DFT results

With DFT (PBE), we obtain for orthorhombic WMoN2 (space group Pmm2) a volume of 10.3 Å³ per atom. With DFT (PBE), we obtain for In2GaPAs2 (space group Cm) a calculated band gap of 0.22 eV. With HSE06 hybrid DFT, we obtain for In2GaAsSb2 (space group P3m1) (at 4.5 GPa) a calculated band gap of 0.24 eV. With DFT (PBE), we obtain for monoclinic Pb3Si3Sb8 (space group Pm) a density of states within about 0.4 eV of the Fermi level of 0.400 states/eV per atom. Calculations on tetragonal SnSi3 (space group P-4m2) (+2.25% strain along [110], no Poisson relaxation) with GFN1-xTB (tight binding) (remark: without LO-TO splitting) yield a top optical phonon of 435 cm⁻¹. Calculations on monoclinic HfPtSe4 (space group P2/m) with PBE+D3(BJ) yield a lattice constant a of 5.878 Å, a lattice constant b of 3.743 Å, a lattice constant c of 6.112 Å, a density of 8.521 g/cm³, a mean distance to the nearest neighbour of 2.575 Å and a β of the conventional cell of 92.19 °. Calculations on hexagonal Sc4HgPb (space group P-6m2) with SevenNet-0 (machine-learned potential) yield a bulk modulus of 69 GPa. Calculations on cubic Sc3SnGe (space group Pm-3m) with PET-OMat-S (machine-learned potential) yield a volume of 25.3 Å³ per atom. Calculations on orthorhombic CaBi2 (space group Cmcm) with DFT (PBEsol) yield an energy of formation of -0.59 eV per atom. With DFT (PBE), we obtain for cubic FeNi (space group Pm-3m) a lattice constant a of 2.851 Å, a density of 8.206 g/cm³ and a mean distance to the nearest neighbour of 2.469 Å. Experiment gives FeNi (tetrataenite, P4/mmm) a density of 8.275 g/cm³ (calculated from cell). Calculations on tetragonal Sr2SnPbO6 (space group P4/mmm) with DFT (PBE) (remark: without LO-TO splitting) yield a top optical phonon of 674 cm⁻¹. Calculations on CsCl-type CsBr (space group Pm-3m) (on the lattice of CsCl) with HSE06 hybrid DFT yield a calculated band gap of 5.96 eV. As measured, unstrained CsBr (CsCl type, Pm-3m) has a band gap of 7.3 eV (mostly low-temperature values). With HSE06@PBE, we obtain for rhombohedral InGaO3 (space group R32) (under biaxial strain of -1.5% in the (0001) plane) a calculated band gap of 3.03 eV. Experiment gives unstrained InGaO3 (β-Ga2O3 type, C2/m) a band gap of 3.3 eV (approximate). Calculations on monoclinic SnGe7 (space group Cm) with DFT (PBEsol) yield a volume of 24.2 Å³ per atom. With DFT (PBEsol), we obtain for PtMn3 (space group Pm-3m) (remark: not the ground state) a net moment of 0.43 μB per atom. Calculations on orthorhombic manganese sulphate (MnSO4) (space group Cmcm) (spin-polarized, FM) with DFT (PBE) yield a largest spin moment on one atom of 4.875 μB. As measured, MnSO4 (Cmcm) has an ordered moment of 4.8 μB (for Mn, at 4.2 K, by neutron diffraction, on a polycrystal). With r²SCAN+D4, we obtain for hexagonal RbAu5 (space group P6/mmm) (applied [1-100]–[11-20] shear of +1.8%) a calculated band gap of 0.00 eV. Calculations on BaSrAl8 (space group Cmmm) (-0.8% uniaxial strain along [100]) with DFT (PBE) (remark: without LO-TO splitting) yield a top optical phonon of 351 cm⁻¹. Calculations on Ga4As3P (space group P-43m) (on the lattice of In4As3P) with B3LYP (remark: doubtful: the run may have ended in a false, metastable or unconverged electronic or spin state) yield a calculated band gap of 0.00 eV. When Ga4As3P (alloy, F-43m) is measured, the band gap is 1.72 eV (film, photoluminescence). Calculations on orthorhombic Ta3WTiC5 (space group Imm2) with DFT (PBEsol) yield a density of states within about 0.2 eV of the Fermi level of 0.341 states/eV per atom. Calculations on CaC2-type barium dioxide (applied [001]–[100] shear of +3.6%) with PBE0@PBE yield a calculated smallest direct gap of 4.742 eV. Calculations on orthorhombic ZrTi7Si8 (space group Amm2) with r²SCAN+rVV10 (remark: doubtful: it includes the strain energy of another functional's geometry) yield an energy of formation of -0.54 eV per atom. Calculations on rhombohedral YSc4In2N7 (space group R3m) with AM05 (remark: doubtful: it includes the strain energy of another functional's geometry) yield an energy of formation of -1.48 eV per atom. Calculations on cubic Ni2ReSn (space group Fm-3m) with WC yield a density of states within about 0.2 eV of the Fermi level of 1.115 states/eV per atom, a mean Fermi velocity of 2.212 10⁵ m/s, a spin polarisation near the Fermi level of -13.01 % and a largest spin moment on one atom of 0.715 μB. Calculations on trigonal In2AsSb (space group P3m1) with DFT (PBE) yield a lowest optical phonon at the zone centre (negative if imaginary) of 33.30 cm⁻¹. Calculations on monoclinic GeSi13 (space group Cm) with DFT (PBE) (remark: doubtful: it includes the strain energy of another functional's geometry) yield an energy of formation of 0.01 eV per atom. With DFT-LDA, we obtain for La2GaAlO6 (space group C2/m) (-0.5% biaxial strain in the (001) plane) a volume of 10.9 Å³ per atom. With DFT (PBEsol), we obtain for CoNiO3 (space group R-3) (-1.5% biaxial strain in the (0001) plane) a density of states within about 0.2 eV of the Fermi level of 0.435 states/eV per atom, a spin polarisation near the Fermi level of 79.35 %, a largest spin moment on one atom of 0.743 μB, an energy relative to the unstrained cell of 5.232 meV/atom and a mean in-plane stress, positive in tension of -6.273 GPa. With PET-OMat-S (machine-learned potential), we obtain for orthorhombic GdPt2AgZn2 (space group Imm2) a bulk modulus of 113 GPa. With PBE+D3(BJ), we obtain for rhombohedral Ca2P (space group R-3m) a volume of 32.8 Å³ per atom. With rev-vdW-DF2, we obtain for rhombohedral Zn3CO (space group R32) an energy of formation of -0.18 eV per atom. Calculations on orthorhombic indium monobromide (InBr) (space group Cmcm) ([100] axis strained uniaxially by -1%) with DFT-LDA yield a volume of 28.3 Å³ per atom. Experiment gives unstrained InBr (Cmcm) a volume of 32.67 Å³/atom (diffraction).